1. monoclinic Lu$_{2}$AlNbO$_{7}$ [Cm]: HSE06 calculated max. energy gap near E$_{F}$ 5.867 eV, calculated energy separation between the highest filled and lowest empty states 5.867 eV
2. LaNaC2O6 [Pmc21], B dopant on a C site (site 1 of 2), substituted fraction x = 1/8: r²SCAN highest spin magnetic moment among all atomic sites 0.071 Bohr magnetons
3. tetragonal YRh$_{2}$Sn (100) [I4/mmm], 4.5 Å film: PBEsol surface energy 1.17 J m⁻²
4. tetragonal CrGeO$_{4}$ [I4$_{1}$md]: PBEsol frequency of the lowest Γ-point optical mode (negative values denote imaginary frequencies) 158.8 cm-1
5. Ga5Al2As3Sb4 [Imm2], neutral As-on-Sb antisite (next to 1 Al and 3 Ga), 28-atom cell: r²SCAN average outward displacement of the defect's nearest neighbors -0.140 Å, maximum change in position of a host atom 0.167 Å
6. monoclinic HfSeTe [P2$_{1}$/m], 2D form, 2 layers: HSE06+D3(BJ) (remark: doubtful: this k-mesh is coarse for a metal) EA 4.79 eV
7. monoclinic CuIn$_{2}$S$_{2}$Se$_{2}$ [C2], Br-on-Se substitution, 1 in 10: N12 DOS near E$_{F}$ (about ±0.4 eV) 0.612 states/eV per atom
8. trigonal In$_{2}$Ga$_{2}$S$_{3}$Te [P3m1], I-on-S substitution (site 1 of 3), 1 in 12: HSE06+D3(BJ) (remark: doubtful) calculated max. energy gap near E$_{F}$ 0.914 eV
9. tetragonal LaIn$_{6}$ (101) [P4/nbm], 7.8 Å film: MACE-MPA-0 (machine-learned potential) surface energy 0.46 J m⁻²
10. tetragonal Ca$_{2}$Sc$_{2}$Sb$_{2}$P [I4/mmm]: PBEsol frequency of the lowest Γ-point optical mode (negative values denote imaginary frequencies) 72.21 cm-1
11. tetragonal RhCu$_{4}$Zn$_{5}$ (101) [P4/mmm], 11.6 Å film: r²SCAN (remark: doubtful) DOS near E$_{F}$ (about ±0.2 eV) 0.300 states/eV per atom
12. MgScNi [P31m], Cu substituting for Ni (9-fold site), 1 in 9: PBEsol DOS near E$_{F}$ (about ±0.4 eV) 0.847 states/eV per atom
13. monoclinic BaHBr$_{2}$ [P2/m], neutral O interstitial, 32-atom cell: PBEsol+D3(BJ) calculated max. energy gap near E$_{F}$ 4.805 eV, calculated energy separation between the highest filled and lowest empty states 4.805 eV
14. trigonal GaAl$_{2}$N$_{2}$As [P3m1], Cd-on-Al substitution (site 3 of 4), 1 in 16: LDA DOS near E$_{F}$ (about ±0.4 eV) 0.085 states/eV per atom
15. Mg3BN3 [P63/mmc], Pd substituting for Mg (3-fold site), 1 in 24: BEEF-vdW (remark: doubtful: it includes the strain energy of another functional's geometry) substitution energy 3.74 eV
16. trigonal CaMg$_{2}$S$_{3}$ (11$\bar{2}$0) [P$\bar{3}$m1], 9.4 Å film: PBEsol EA 2.84 eV
17. tetragonal La$_{2}$IrPt$_{3}$Ga$_{4}$ [P$\bar{4}$m2], neutral vacant La site, 30-atom cell, from the pure elements: r²SCAN formation energy 4.41 eV
18. tetragonal Sc$_{2}$ZnAl$_{2}$ [P4/mbm]: r²SCAN average volume per atom 19.0 Å³/atom
19. tetragonal Na$_{3}$TaS$_{4}$ [I$\bar{4}$2m], Mg-on-Na substitution (site 1 of 2), 1 in 15: PBEsol (remark: doubtful: the moment doesn't fit the electron count, so bands are partly filled on this k-mesh) calculated max. energy gap near E$_{F}$ 2.569 eV, calculated energy separation between the highest filled and lowest empty states 0.000 eV
20. full-Heusler ZrNi$_{2}$Ga (110), 10.7 Å film: HSE06 calculated E$_{gap}$ 0.00 eV; vs experimental value: bulk ZrNi2Ga (Fm-3m): band gap 0 eV (a metal, no gap)
21. CuCNS [P63mc], Ni substituting for Cu, 1 in 8: r2SCAN+rVV10 substitution energy 0.48 eV
22. cubic Mn$_{4}$FeRu$_{3}$Ni$_{4}$Ga$_{4}$ [P$\bar{4}$3m]: LDA average volume per atom 11.8 Å³/atom
23. monoclinic TiPtS$_{2}$Se$_{2}$ [Pm], neutral vacant Pt site, 24-atom cell: DD-RSH-CAM calculated max. energy gap near E$_{F}$ 0.976 eV, calculated energy separation between the highest filled and lowest empty states 0.976 eV
24. tetragonal CaAu$_{2}$GaAl (100) [P4/nmm], 6.5 Å film: r2SCAN+SOC calculated E$_{gap}$ 0.00 eV
25. monoclinic Fe$_{2}$Pd$_{8}$Sb (100) [C2/m], 13.3 Å film: r²SCAN surface energy 1.84 J m⁻²
26. WMo3Se6Te2 [Pmm2]: r2SCAN+rVV10 calculated max. energy gap near E$_{F}$ 0.828 eV, calculated energy separation between the highest filled and lowest empty states 0.828 eV
27. orthorhombic PbSnS$_{2}$ (010) [Pmmn], 8.8 Å film: WC (remark: doubtful: it includes the strain energy of another functional's geometry) surface energy 0.28 J m⁻²
28. cubic MgPtSn [F$\bar{4}$3m], neutral antisite Pt on the Sn sublattice, 24-atom cell: MS2 DOS near E$_{F}$ (about ±0.4 eV) 0.445 states/eV per atom
29. tetragonal EuCoRuSi$_{2}$ [I$\bar{4}$m2]: v2-sregTM DOS near E$_{F}$ (about ±0.4 eV) 1.331 states/eV per atom, DOS spin polarization near E$_{F}$ 64.68 %, highest spin magnetic moment among all atomic sites 6.347 Bohr magnetons
30. rhombohedral ScIn$_{2}$Ga$_{2}$N$_{5}$ [R3m], neutral O interstitial, 30-atom cell, from the pure elements: r²SCAN formation energy 0.25 eV
31. tetragonal Ta$_{2}$Nb$_{2}$CrN$_{5}$ (110) [I4mm], 8.6 Å film: r²SCAN (remark: not the ground state) surface energy 1.41 J m⁻²
32. rhombohedral Pt$_{3}$Cu$_{5}$ [R$\bar{3}$m], Ni-on-Pt substitution, 1 in 12: r²SCAN unit cell dimension a 5.342 Å, cell length c 12.66 Å, mean dopant-site bond length (CN = 12) 2.595 Å, relative change in volume per atom -1.348 %